Simulation summary

1. Mg₃CdF₈ (Pmmm), neutral vacancy on the Mg sublattice (VMg) (site 3 of 3), 36-atom cell: PBE maximum local spin moment 0.249 μB
2. CoNiF₄ (Cmmm), (010) slab, 10.0 Å film: PBE maximum local spin moment 2.723 μB, electronic DOS in a window of about ±0.2 eV centered on the Fermi energy 0.482 states/eV per atom, degree of spin polarisation around E_F -100 %
3. rhombohedral BiFeO₃: PBE maximum local spin moment 3.522 μB [experimental value: ordered moment 3.75 μB (R3c, for Fe)]
4. Heusler Co₂FeSi: PBEsol maximum local spin moment 2.649 μB [experimental value: ordered moment 2.6 μB (L2_1 full Heusler, for Fe, 300 K, XMCD at L2)]